First-principles data

Formula & Space group & measured & Theory & Result \\
\hline
AgMn$_{3}$Cl$_{8}$ & C2/m & - & HSE & calculated smallest direct band-gap energy E$_{g}$,dir 0.40 eV \\
Cu2GaBS4 & I-4 & - & HSE & calculated smallest direct band-gap energy E$_{g}$,dir 3.05 eV; calculated band gap including spin-orbit coupling 3.05 eV \\
CaRh2O4 & Pnma & - & PBE0 & calculated smallest direct band-gap energy E$_{g}$,dir 3.58 eV; volumetric mass density 6.86 g/cc \\
Bi2O2Se & I4/mmm & - & HSE & calculated smallest direct band-gap energy E$_{g}$,dir 2.20 eV \\
LaSbTe & Pnma & - & HSE & calculated smallest direct band-gap energy E$_{g}$,dir 0.83 eV \\
Zn$_{2}$InPN$_{4}$ & I$\bar{4}$ & - & HSE & calculated smallest direct band-gap energy E$_{g}$,dir 3.27 eV \\
MgAl$_{2}$O$_{4}$ spinel & Fd$\bar{3}$m & density 3.57 g/cm³ (spinel, polycrystal, Raytran spinel) & HSE & calculated smallest direct band-gap energy E$_{g}$,dir 7.22 eV; volumetric mass density 3.59 g/cc; energy relative to competing phases -47 meV atom⁻¹ \\
AuAsSe & Pca2$_{1}$ & - & HSE & calculated smallest direct band-gap energy E$_{g}$,dir 1.09 eV \\
Sr3Ga3SbSi2O14 & P321 & - & HSE & calculated smallest direct band-gap energy E$_{g}$,dir 5.65 eV; volumetric mass density 4.78 g/cc; energy relative to competing phases -30 meV atom⁻¹ \\
BaIn4Se7 & Pc & - & HSE & calculated smallest direct band-gap energy E$_{g}$,dir 2.12 eV \\
Ge$_{2}$Te$_{3}$ & P$\bar{1}$ & - & r²SCAN & calculated smallest direct band-gap energy E$_{g}$,dir 1.13 eV \\
Ca3NbO6 & Cmc21 & - & HSE & calculated smallest direct band-gap energy E$_{g}$,dir 2.28 eV; calculated band gap including spin-orbit coupling 2.27 eV \\
BaAuO2 & C2/m & - & r²SCANh & calculated smallest direct band-gap energy E$_{g}$,dir 2.70 eV; volumetric mass density 8.48 g/cc; energy relative to competing phases 51 meV atom⁻¹ \\
CuHg$_{2}$BSe$_{4}$ & I$\bar{4}$2m & - & HSE & calculated smallest direct band-gap energy E$_{g}$,dir 0.81 eV \\
ThOSe & P4/nmm & band gap 1.65 eV (single crystal, single-crystal optical absorption) & HSE & calculated smallest direct band-gap energy E$_{g}$,dir 1.57 eV \\
Cu2MgSnTe4 & I-42m & - & HSE & calculated smallest direct band-gap energy E$_{g}$,dir 0.89 eV; calculated band gap including spin-orbit coupling 0.67 eV \\
Zn$_{5}$Te$_{4}$S & Imm2 & - & HSE & calculated smallest direct band-gap energy E$_{g}$,dir 2.00 eV; calculated band gap including spin-orbit coupling 1.80 eV \\
SrZnCl$_{4}$ & I4$_{1}$/a & - & HSE & calculated smallest direct band-gap energy E$_{g}$,dir 6.06 eV \\
K$_{2}$V$_{3}$O$_{8}$ fresnoite & - & optical gap 0.5 eV (in the basal plane, ab-plane reflectance with Kramers-Kronig analysis) & r²SCAN+U & calculated smallest direct band-gap energy E$_{g}$,dir 1.68 eV \\
cubic MgSiO$_{3}$ perovskite & - & MgSiO3 (enstatite, Pbca): band gap 8.8 eV (300 K, normal-incidence specular reflectance) & HSE & calculated smallest direct band-gap energy E$_{g}$,dir 5.84 eV \\
Hf(SO$_{4}$)$_{2}$ & Pnma & - & HSE & calculated smallest direct band-gap energy E$_{g}$,dir 6.23 eV \\
HgGaSbTe & R3m & - & HSE06+D3 & calculated smallest direct band-gap energy E$_{g}$,dir 0.43 eV; volumetric mass density 7.12 g/cc; energy relative to competing phases 20 meV atom⁻¹ \\
HgP$_{2}$ & P6$_{3}$/mmc & - & r²SCAN+rVV10 & calculated smallest direct band-gap energy E$_{g}$,dir 0.47 eV \\
RbKSbF5 & Cmcm & - & HSE & calculated smallest direct band-gap energy E$_{g}$,dir 5.90 eV; calculated band gap including spin-orbit coupling 5.88 eV; volumetric mass density 3.61 g/cc; energy relative to competing phases -1 meV atom⁻¹ \\